DFT (r2SCAN) run on TlSe-type InTe2Tl finished: bulk modulus = 23 GPa [measured: bulk modulus = 19.4 GPa (tetragonal TlSe-type (B37), powder, high-pressure synchrotron XRD)]
DFT (r2SCAN) run on As3OSr3Ta [Pnma] finished: bulk modulus = 48 GPa
DFT (r2SCAN) run on GdRu2Al10 [Cmcm] finished: bulk modulus = 123 GPa
DFT (r2SCAN) run on zirconium tin oxide (ZrSn2O6) [P42/mnm] finished: bulk modulus = 209 GPa